Simulation summary

PET-OMat-S (machine-learned potential) run on NaKTe (No. 62), (0 0 1) face, t_film = 4.7 Å finished: surface formation energy = 0.2 J m-2
PBEsol run on Mg2STe (No. 156), (11-20) face, t_film = 6.4 Å finished: VBM depth below vacuum = 5.7 eV
LDA run on NiCoSi4 (No. 123), (1 0 1) face, t_film = 12.3 Å finished: theoretical VBM–CBM gap = 0.0 eV
PBEsol run on beta-Sn3N4 (P63/m), (0001) surface, 6.9 Å film finished: VBM depth below vacuum = 5.3 eV [experiment: Sn3N4 (Fd-3m): ionisation energy = 5.9 eV (film)]
HSE06 run on CrBr2Cl, 2D slab (remark: doubtful: it includes the strain energy of another functional's geometry) finished: enthalpy of mixing from the two-dimensional end members CrCl3 and CrBr3 of the same structure type = 3.359 meV per atom
rigid-ion Morse (force field) run on zirconium silicate (No. 141), (1 1 0) face, t_film = 9.4 Å finished: surface formation energy = 2.3 J m-2
PBE run on C15 Cr2Nb finished: unit cell dimension a = 6.939 angstrom [experiment: a = 6.95 Å (MgCu2 type)]
HSE06@PBE run on wurtzite magnesium telluride (No. 186), (11-20) face, t_film = 11.4 Å finished: theoretical VBM–CBM gap = 3.4 eV [experiment: bulk MgTe (β, wurtzite, P63mc): band gap = 3.49 eV (direct)]
PBE run on AgNa2LiO2 (No. 15) finished: formation energy = -1.0 eV atom⁻¹
PET-OMat-S (machine-learned potential) run on BaHfSbBi (R3m) finished: bulk modulus = 47 GPa
Stillinger-Weber (force field) run on CdHgSSe (P3m1) (remark: without LO-TO splitting) finished: highest optical phonon frequency at Γ = 357 cm^-1
PBEsol run on Al4CuRu (No. 97), neutral Cu-on-Ru antisite defect, 24-atom supercell, referenced to the pure elements finished: ΔEf = 1.2 eV
LDA run on α-silicon nitride, Al replacing Si (site 2 of 2), substituted fraction x = 1/12 (remark: doubtful) finished: cell spin magnetic moment = 0.356 μB, highest spin moment of any atom = 0.068 μB
rev-vdW-DF2 run on MoWSe4 (P-6m2) finished: theoretical largest Eg near the Fermi energy = 0.857 eV, theoretical energy of the lowest unoccupied state relative to the highest occupied state = 0.857 eV [experiment: Mo0.5W0.5Se2 (monolayer, P63/mmc): optical gap = 1.57 eV (monolayer, 300 K, photoluminescence)]
MACE-MPA-0 (machine-learned potential) run on SnGeSeTe (No. 160) (remark: without LO-TO splitting) finished: highest optical phonon frequency at Γ = 168 cm^-1
PBE run on HgCd4Te5 (No. 44) finished: V/N = 37 Å³/atom